| Compound | Space group | Case | Method | Result | measured |
|---|---|---|---|---|---|
| OSrTeZn | P63mc, no. 186 | - | HSE06 | calculated least direct gap 2.96 eV; calculated band gap with spin-orbit coupling 2.67 eV | - |
| Cu2FeO4 | Imma | (110) surface | r2SCAN+U+rVV10 | surface energy 1.23 J/m2 | - |
| calcite lutetium orthoborate | R-3c, no. 167 | - | HSE06 | magnetic moment 0.00 μB/atom | - |
| AlCuS4Zn2 | I-42m, no. 121 | - | r2SCAN+rVV10 | volume 18.8 Å³/atom | - |
| tetragonal sodium niobium oxide | P4/mbm, no. 127 | - | HSE06 | calculated least direct gap 3.34 eV | NaNbO3 (Pbcm): smallest direct gap 4.45 eV (295 K, spectroscopic ellipsometry) |
| GaHgSbTe | R3m, no. 160 | - | derived from HSE06, and from the study of doping limits (r2SCAN+rVV10, against HSE06's band edges) | span between the two doping limits 0.39 eV | - |
| Ga3Zr | I4/mmm, no. 139 | - | r2SCAN | density 7.25 g/cm³; energy above competing phases 12 meV/atom; cohesive energy 4.06 eV/atom; states at Fermi level 0.26 per eV per atom | - |
| Mg4O5Zn | C2/m, no. 12 | - | r2SCAN+U, scaled to measurement | energy of Mn²⁺'s emission from r2SCAN+U 1.68 eV | - |
| Cu5Sn2Te7 | C2, no. 5 | - | r2SCAN | volume 28.0 Å³/atom | - |
| KCaAsTe3 | P21/c | (100) surface | r2SCAN+rVV10 | surface energy 0.24 J/m2 | - |
| AlAs3Sr3 | Cmce, no. 64 | - | r2SCAN | formation energy -1.28 eV/atom | - |
| HgTi(1 0 1) surface | P4/mmm, no. 123 | - | the study of adsorption in BEEF-vdW (on RPBE's structures) | spread of the adsorption energy of COOH over BEEF-vdW's ensemble 0.22 eV; spread of the adsorption energy of COOH less that of HCOO over BEEF-vdW's ensemble 0.16 eV; spread of the adsorption energy of HCOO over BEEF-vdW's ensemble 0.32 eV | - |